[r2SCAN+SOC] tetragonal iron palladium phosphide FePdP [P4/nmm, #129]: total magnetic moment per atom = 0.31 μB/atom
[DFT (PBEsol)] monoclinic magnesium vanadium telluride MgV₂Te₄ [C2/m, #12]: total magnetic moment per atom = 0.57 μB/atom
[HSE06 hybrid DFT] FePt2Sb [I4/mmm] (remark: doubtful: it relaxed to a cell whose proportions differ from the given one's by over 8%): total magnetic moment per atom = 1.01 μB/atom
[DFT-LDA] rhombohedral Co-Ni compound CoNi₃ [R-3m, #166], biaxial ε∥ = +1.6%, (0001) plane: total magnetic moment per atom = 0.86 μB/atom; vs experiment: unstrained CoNi3 (alloy, Fm-3m): saturation moment per atom = 0.9625 μB (magnetic induction)
[PBEsol+SOC] FeCd2Ag [P4/mmm]: total magnetic moment per atom = 0.60 μB/atom
[r2SCAN meta-GGA] orthorhombic Gd-Pd-Zn-Al compound GdPdZn₂Al [Imm2, #44]: total magnetic moment per atom = 1.46 μB/atom
[r2SCAN meta-GGA] Sr2K2NiO2S2 [I4/mmm], on the lattice of Sr2K2NiO2Se2: total magnetic moment per atom = 0.22 μB/atom
[r2SCAN+rVV10] tetragonal Ta-Fe-Ir compound TaFeIr₂ [I-4m2, #119] (remark: not the ground state): total magnetic moment per atom = 0.81 μB/atom
[DFT-LDA] Pd4Ni [I4/mmm], +1% uniaxial strain along [110]: total magnetic moment per atom = 0.37 μB/atom
[r2SCAN meta-GGA] CoPt3O6 [Cmmm] (remark: not the ground state): total magnetic moment per atom = 0.30 μB/atom
[DFT-LDA] orthorhombic barium manganese lead germanide Ba₂Mn₄PbGe₃ [Amm2, #38]: total magnetic moment per atom = 0.77 μB/atom
[BEEF-vdW] Co2NiAl [P4/mmm], at 12 GPa: total magnetic moment per atom = 0.70 μB/atom
[DFT (PBEsol)] trigonal IrBaSiO₆ [P312, #149]: total magnetic moment per atom = 0.14 μB/atom
[HSE06 hybrid DFT] Heusler GaCo₂Fe, biaxial ε∥ = +2.4%, (001) plane: total magnetic moment per atom = 1.56 μB/atom; vs experiment: unstrained GaCo2Fe (Fm-3m): saturation moment per atom = 1.292 μB
[r2SCAN meta-GGA] PtMn [P4/mmm], +0.8% uniaxial strain along [001]: total magnetic moment per atom = 0.00 μB/atom
[AM05] orthorhombic Mo-Co compound MoCo₂ [Immm, #71]: total magnetic moment per atom = 0.30 μB/atom
[r2SCAN+SOC] NiAs-type CrTe: total magnetic moment per atom = 2.00 μB/atom; vs experiment: saturation moment per atom = 1.2 μB
[AM05] FePd4Au [Pmmm]: total magnetic moment per atom = 0.69 μB/atom
[r2SCAN meta-GGA] hcp Co [P63/mmc]: total magnetic moment per atom = 1.73 μB/atom; vs experiment: saturation moment per atom = 1.715 μB (hexagonal, near 0 K)
[PBEsol+SOC] tetragonal nickel gallium selenide NiGa₂Se₄ [I-4, #82]: total magnetic moment per atom = 0.20 μB/atom
[r2SCAN meta-GGA] rhombohedral strontium cobalt fluoride SrCoF₆ [R-3m, #166], +2.25% uniaxial deformation along [1-100]: total magnetic moment per atom = 0.62 μB/atom
[r2SCAN meta-GGA] Ta6Cr2FeCo3 [Immm]: total magnetic moment per atom = 0.42 μB/atom
[optB88-vdW] tetragonal barium titanium sulfide Ba₃Ti₂S₆ [I4/mmm, #139]: total magnetic moment per atom = 0.07 μB/atom
[HSE06 hybrid DFT] trigonal chromium titanium arsenide CrTiAs₂ [P-3m1, #164], using the CrHfAs₂ cell parameters: total magnetic moment per atom = 0.00 μB/atom
[HSE06 hybrid DFT] gamma′-AlNi₃, (001) in-plane biaxial strain of +1.6%, no out-of-plane cell relaxation: total magnetic moment per atom = 0.31 μB/atom; vs experiment: unstrained AlNi3 (L12, Pm-3m): saturation moment per atom = 0.0575 μB
[DFT (PBEsol)] FeNbF6 [Fm-3m], +1% biaxial strain in the (001) plane: total magnetic moment per atom = 0.38 μB/atom
[PBEsol+SOC] 1T-VS₂ [P-3m1, #164], shear strain of +2.25% between the [11-20] and [0001] directions: total magnetic moment per atom = 0.18 μB/atom
[AM05] trigonal W₃Ru₂CN₄ [P3m1, #156]: total magnetic moment per atom = 0.02 μB/atom
[DFT (PBEsol)] monoclinic praseodymium gallium selenide PrGaSe₂ [Pm, #6]: total magnetic moment per atom = 0.50 μB/atom
[DFT-LDA] HfVSe4 [P2/m]: total magnetic moment per atom = 0.10 μB/atom
[DFT-LDA] tetragonal Ti-V-Co-Bi compound TiVCo₂Bi₂ [P-4m2, #115]: total magnetic moment per atom = 0.16 μB/atom
[DFT-LDA] trigonal chromium gallium sulfide CrGa₂S₄ [P-3m1, #164], biaxial ε∥ = -0.75%, (0001) plane: total magnetic moment per atom = 0.45 μB/atom